formula & space group & measured & functional & volume [Å³/atom] \\
\hline
CsHf$_2$Ni$_3$ScTe$_6$ & #157 & - & r2SCAN & 33.8 \\
SnAs (tin arsenide) & #58 & - & r²SCAN+rVV10 & 25.7 \\
(OF2)(PF5) & P1 & - & r²SCAN+rVV10 & 13.4 \\
Cs4Sn2Br3Cl9 & P4mm & - & r2SCAN & 33.3 \\
Y2GaAl5 & P4/mmm & - & PBEsol & 18.7 \\
Sc2Si4O11 & C2/c & - & r2SCAN & 11.3 \\
Zr$_2$WC$_3$ (zirconium tungsten carbide) & #164 & - & r2SCAN & 12.0 \\
intermetallic Hf$_5$AuBi$_2$ & #63 & - & r²SCAN+rVV10 & 21.9 \\
PbSc2S4 & Pnma & volume = 21.40 Å³/atom (diffraction) & r2SCAN & 21.7 \\
TiV$_9$W$_2$Si$_4$ (titanium vanadium tungsten silicide) & #115 & - & r2SCAN & 13.3 \\
intermetallic MgAg$_4$Cd$_3$ & #229 & - & r2SCAN & 18.6 \\
TiMo$_2$C$_3$ (titanium molybdenum carbide) & #166 & - & r2SCAN & 10.1 \\